Pd3Ge [Pnma, No. 62] / r²SCAN / cell volume per atom 15.2 A^3/atom
ZrScPSe [R3m, No. 160] / GGA-PBEsol / cell volume per atom 19.0 A^3/atom
CuSmSb2 [P4/nmm, No. 129] / r²SCAN / cell volume per atom 24.3 A^3/atom
Sn2In6Ag2AuCu5 [Fmm2, No. 42] / r²SCAN / cell volume per atom 19.1 A^3/atom
Zn4Sc5Mg [P4/mmm, No. 123] / GGA-PBEsol / cell volume per atom 19.0 A^3/atom
Cd3S2Te [P3m1, No. 156] / r2SCAN+rVV10 / cell volume per atom 28.0 A^3/atom
Cu2CoAl2 [Fmmm, No. 69] / r²SCAN / cell volume per atom 11.9 A^3/atom
SnGe3 [C2, No. 5] / r²SCAN / cell volume per atom 25.7 A^3/atom
LaCd3MgSr3 [I4/mmm, No. 139] / PET-MAD-S 1.6 (machine-learned potential) / cell volume per atom 32.5 A^3/atom
Ti3C [Immm, No. 71] / PET-OMat-S (machine-learned potential) / cell volume per atom 14.6 A^3/atom
Zn2IrTa [F-43m, No. 216] / r2SCAN+SOC / cell volume per atom 14.8 A^3/atom
PtSnZrSe6 [Cm, No. 8] / r2SCAN+rVV10 / cell volume per atom 24.4 A^3/atom
Sn2Ca3Sr3Si [P-62c, No. 190] / PET-MAD-S 1.6 (machine-learned potential) / cell volume per atom 33.5 A^3/atom
Be4SiC3N8 [C2] / GGA-PBEsol / cell volume per atom 6.7 A^3/atom
KNCO [R3m, No. 160] / HSE / cell volume per atom 20.4 A^3/atom
Hf3C2N [P-3m1, No. 164] / r²SCAN / cell volume per atom 12.2 A^3/atom
NiBaSiGe [Pm, No. 6] / GGA-PBEsol / cell volume per atom 20.3 A^3/atom
Sn8Au2NiCo [I4/mmm, No. 139] / r2SCAN+rVV10 / cell volume per atom 22.1 A^3/atom
Ga2InPSb2 [Cm, No. 8] / PET-OMAD-S (machine-learned potential) / cell volume per atom 27.1 A^3/atom
In3Se [R-3m, No. 166] / GGA-PBEsol / cell volume per atom 25.9 A^3/atom
AlInTe3 [P21/c, No. 14] / GGA-PBEsol / cell volume per atom 33.3 A^3/atom
Ga2Sr3O6 [I4/mmm, No. 139] / SevenNet-l3i5 (machine-learned potential) / cell volume per atom 14.1 A^3/atom
TaAg2PO6 [C2/m, No. 12] / GGA-PBEsol / cell volume per atom 13.4 A^3/atom
Cu3AgRh2 [P4/mmm, No. 123] / SevenNet-0 (machine-learned potential) / cell volume per atom 13.8 A^3/atom
Nb12Ti2Ta [I4/m, No. 87] / HSE / cell volume per atom 17.7 A^3/atom
wurtzite InAs / GFN1-xTB (tight binding) / cell volume per atom 28.1 A^3/atom; vs lab value: InAs (F-43m): volume = 27.79 Å³/atom (diffraction)
Al4Ni3Co3Ta2 [I4/mmm, No. 139] / HSE / cell volume per atom 12.2 A^3/atom
NiCuCa2Si4 [Imm2, No. 44] / r²SCAN / cell volume per atom 17.7 A^3/atom
Al8Pt2Rh3Ir3 [Fmm2, No. 42] / PET-OMat-S (machine-learned potential) / cell volume per atom 13.9 A^3/atom
GeSi4 [I41/amd] / GGA-PBEsol / cell volume per atom 20.5 A^3/atom
Ni3Pt5Si4 [I-42m] / GGA-PBEsol / cell volume per atom 14.1 A^3/atom
Ni8Co4FeMn [Cm, No. 8] / r²SCAN / cell volume per atom 10.9 A^3/atom